Calculations on Sr₂RuTcO₆ (Cmcm) with r2SCAN meta-GGA yield a formation energy of -2.2 eV per atom. Calculations on Cs₂MnRhH₆ (C2/m) with r2SCAN meta-GGA yield a density of 3.98 g/cm³ and a cohesive energy of 2.68 eV/atom. With a learned potential, on a structure that the potential relaxed and DFT didn't, we obtain for CaGeN₂ (I-4m2) a volume by a learned potential, on a structure that it relaxed and DFT didn't of 11.89 Å³ per atom, a formation energy by a learned potential, on a structure that it relaxed and DFT didn't of -0.535 eV per atom and an energy above rivals by a learned potential, on a structure that it relaxed and DFT didn't of 228 meV per atom. Calculations on MoNi₆Al (Fm-3m) with r2SCAN meta-GGA yield a calculated band gap of 0.0 eV. With r2SCAN meta-GGA, we obtain for TiWCo2Si2 (I-42d) a formation energy of -0.5 eV per atom. With r2SCAN meta-GGA, we obtain for K₂LiAl₃F₁₂ (R-3m) a shear modulus of 24 GPa and a Young's modulus of 62 GPa. Calculations on Cs₃PuO₄(OH)₂·3H₂O (C2/c) with r2SCAN+rVV10 yield a volume of 13 Å³ per atom. In experiments on Cs3PuO4(OH)2·3H2O (C2/c), the volume is 13.76 Å³/atom (293 K, diffraction). With r2SCAN meta-GGA, we obtain for Mn₃GaN (manganese gallium nitride) (P4/mmm) a formation energy of -0.4 eV per atom. With HSE06 hybrid DFT, we obtain for Ba(N₃)Cl (P2₁/m) a calculated band gap of 5.3 eV. With HSE06 hybrid DFT, we obtain for delafossite AgInO2 (R-3m) a calculated band gap of 1.6 eV. Experiment gives it a band gap of 1.92 eV (α, delafossite). With r2SCAN meta-GGA, we obtain for Mn₂Ir₂Al (P4/mmm) a calculated band gap of 0.0 eV. With r2SCAN+rVV10, we obtain for SrBiO₂I (C2/m) a formation energy of -2.0 eV per atom. With r2SCAN meta-GGA, we obtain for K₂PtCr₉S₁₆ (P-1) a largest atomic moment of 2.80 μB, a magnetisation of 0.00 T and a lead of parallel spins over the best other order of -12.3 meV per magnetic atom. Calculations on ordered Ba₀.₅Sr₀.₅O (P6₃/mmc) with r2SCAN meta-GGA yield a formation energy of -2.9 eV per atom. Calculations on Co₉Ni (P-3m1) with r2SCAN meta-GGA yield a net magnetic moment of 1.7 μB per atom. Calculations on CrBe₂ (Fd-3m) with r2SCAN meta-GGA yield a density of 4.07 g/cm³, an energy above competing phases of -176 meV/atom and a cohesive energy of 3.97 eV/atom. As measured, CrBe2 (P63/mmc) has a density of 4.34 g/cm³ (X-ray density). Calculations on Cu2CrSe4 (I-42m) with DFT (PBE) yield a net magnetic moment of 0.0 μB per atom. Calculations on BaSrZr₂O₆ (I-42m) with HSE06, of the electrons alone, at long wavelengths yield a refractive index of 2.035 and a birefringence of 0.020. With r2SCAN+U, we obtain for FeAsO₄ (ferric arsenate) (C222₁) a formation energy of -1.5 eV per atom. When FeAsO4 (P21/c) is measured, the formation enthalpy is -899 kJ/mol (298.15 K, calorimetry). Calculations on Cr3S4 (I41/amd) with r2SCAN meta-GGA yield a density of 3.77 g/cm³, an energy above competing phases of 16 meV/atom, a cohesive energy of 4.18 eV/atom and a states at Fermi level of 0.12 per eV per atom. Experimentally, Cr3S4 (brezinaite, C2/m) has a density of 4.12 g/cm³ (calculated from X-ray cell). With r2SCAN+U, we obtain for NiCo(TeO₃)₂ (P2₁) a density of 5.34 g/cm³. With GW (G₀W₀@r2SCAN), we obtain for cubic TiSnO₃ a calculated band gap of 2.3 eV. In experiments on TiSnO3 (R-3), the band gap is 1.82 eV (powder, diffuse reflectance). With r2SCAN meta-GGA, we obtain for La₄LuS₄Cl (I4/m) a net magnetic moment of 0.0 μB per atom. Calculations on RbLiHfF₆ (F-43m) with r2SCAN meta-GGA yield a centre of the filled Rb p states of -6.19 eV and a height of the F p band's lower edge above the Rb p band's upper edge of 2.81 eV.